Calculated properties

Formula & Space group & System & Functional & Remark & Result & measured \\
\hline
LaCsP$_{2}$O$_{7}$ & P4/mmm & - & r2SCAN & - & ΔH$_{f}$ -2.3 eV/atom & - \\
rock-salt VN & Fm-3m & - & PBE & - & incompressibility 316 GPa & VN (Fm-3m): bulk modulus = 268 GPa (single crystal, film, Voigt-Reuss-Hill average of measured single-crystal elastic constants) \\
beryllium zinc oxide (BeZnO$_{2}$) & P3m1 & -0.5% uniaxial strain along [1-100] & PBE & without LO-TO splitting & highest Γ-point phonon frequency 821 1/cm & - \\
Al4PAs2Sb & R3m & -0.5% uniaxial strain along [0001] & GFN1-xTB (tight binding) & - & wavenumber of the lowest-lying optical phonon at the Brillouin zone centre (negative if imaginary) -26.03 1/cm & - \\
GeSi3 & Pmn21 & -0.75% biaxial strain in the (001) plane & HSE06@PBE & doubtful: the k-points may have missed a band edge, or a crossing of bands & theoretical E$_{g}$ 1.1 eV & - \\
TiN (titanium mononitride) & - & - & MS2 & - & theoretical E$_{g}$ 0.0 eV & band gap = 0 eV (rock-salt (B1), a metal, no gap) \\
Al$_{3}$PAs$_{2}$ & P3m1 & at 3 GPa & PBEsol & without LO-TO splitting & highest Γ-point phonon frequency 444 1/cm & - \\
InSn & Pm-3m & - & revTPSS & - & theoretical E$_{g}$ 0.0 eV & InSn (phase not stated): band gap = 0 eV (a metal, no gap) \\
simple cubic arsenic & - & - & revPBE+SOC & - & density of states within about 0.2 eV of the Fermi energy 0.448 states/eV per atom; average v$_{F}$ 15.69 10⁵ m/s & - \\
zincblende aluminium phosphide & F-43m & +1.2% uniaxial strain along [110] & r2SCAN & - & theoretical minimum vertical band gap 3.803 eV & unstrained AlP (cubic, F-43m): smallest direct gap = 3.6 eV (4.2 K, at Γ point) \\
rocksalt indium(III) nitride & - & - & SCAN & - & V/N 13 Å3/atom & InN (P63mc): volume = 15.39 Å³/atom (diffraction) \\
hafnium zirconium nitride (HfZrN$_{2}$) & Fdd2 & - & PET-MAD-S 1.6 (machine-learned potential) & - & Voigt–Reuss–Hill shear modulus 172.3 GPa; E$_{VRH}$ 412.2 GPa; highest Γ-point phonon frequency of the simulation cell 638.0 1/cm; ΔE vs. P-6m2 order 2.566 meV/atom; Voigt-Reuss-Hill Poisson ratio ν$_{VRH}$ 0.196; longitudinal sound velocity v$_{l}$ (polycrystalline) 6.591 km s⁻¹ & - \\
14H-silicon carbide & - & - & Tersoff (force field) & - & V/N 10 Å3/atom & volume = 10.35 Å³/atom (diffraction) \\
tin zinc sulfide (SnZnS$_{2}$) & - & isolated sheet, on the lattice of SnZnSe2 & r2SCAN & - & theoretical E$_{g}$ 1.5 eV & - \\
HfWO5 & Pmn21 & - & HSE03 & - & theoretical E$_{g}$ 2.0 eV & - \\
CoRu & Pm-3m & on the lattice of CoFe & PBE & - & net magnetization 0.7 Bohr magnetons per atom & - \\
alpha-PbO2-type stannic oxide & - & +2% biaxial strain in the (010) plane & PET-MAD-S 1.6 (machine-learned potential) & - & total energy per atom referenced to zero strain 9.239 meV/atom; average in-plane normal stress (+ tensile, − compressive) 6.276 GPa & - \\
barium hafnium titanium oxide (Ba$_{2}$HfTiO$_{6}$) & Fm-3m & - & PBE & - & ΔH$_{f}$ -3.3 eV/atom & - \\
Hg$_{2}$Cd$_{2}$SeTe$_{3}$ & Cm & +3.38% shear strain between [100] and [010] & PBE & - & total energy per atom referenced to zero strain 1.343 meV/atom; shearing stress 0.369 GPa & - \\
cadmium mercury zinc sulfide (CdHgZn$_{2}$S$_{4}$) & P3m1 & - & Stillinger-Weber (force field) & - & single-crystal elastic constant C44 27.43 GPa; Voigt-Reuss-Hill Poisson ratio ν$_{VRH}$ 0.323; longitudinal sound velocity v$_{l}$ (polycrystalline) 4.879 km s⁻¹; transverse sound velocity v$_{t}$ of the polycrystalline aggregate 2.493 km s⁻¹; Debye temperature from elastic constants 295.6 K & - \\
BiLi$_{2}$SbTe$_{4}$ & Pmma & - & PBE & - & V/N 30 Å3/atom & - \\
BAlN2 & P-4m2 & - & HSE06@PBE & - & theoretical E$_{g}$ 4.4 eV & - \\
SnSClI & Cm & on the lattice of SnSeClI & PBE+D3 & - & theoretical E$_{g}$ 0.0 eV & - \\
cubic strontium stannate & Pm-3m & +2% uniaxial strain along [111] & TPSS & - & total energy per atom referenced to zero strain 3.449 meV/atom; longitudinal stress in uniaxial tension (+) or compression (−) 4.147 GPa & - \\
Zn$_{2}$SeS & P-4m2 & +2% biaxial strain in the (001) plane, other dimensions held & Stillinger-Weber (force field) & - & wavenumber of the lowest-lying optical phonon at the Brillouin zone centre (negative if imaginary) 138.0 1/cm & - \\
CdSnPBi & R3m & - & PBEsol & - & V/N 31 Å3/atom & - \\
hafnium platinum chloride (HfPtCl$_{6}$) & P312 & at 3 GPa & PBE+D3(BJ) & - & V/N 21 Å3/atom & - \\
orthorhombic TiNiSi & Pnma & +3% biaxial strain in the (001) plane & WC & - & density of states within about 0.4 eV of the Fermi energy 0.601 states/eV per atom & - \\
B2 RhAl & Pm-3m & - & PBEsol & - & incompressibility 209 GPa & - \\
Pb4CdS4Se & Cm & - & PET-OMat-S (machine-learned potential) & - & V/N 26 Å3/atom & - \\
SrLi4CTe & R3m & - & PBE & - & V/N 18 Å3/atom & - \\
CdSiAs$_{2}$ (cadmium silicon arsenide) & R3m & -2.4% biaxial strain in the (0001) plane & PBE & - & density of states within about 0.2 eV of the Fermi energy 0.317 states/eV per atom & - \\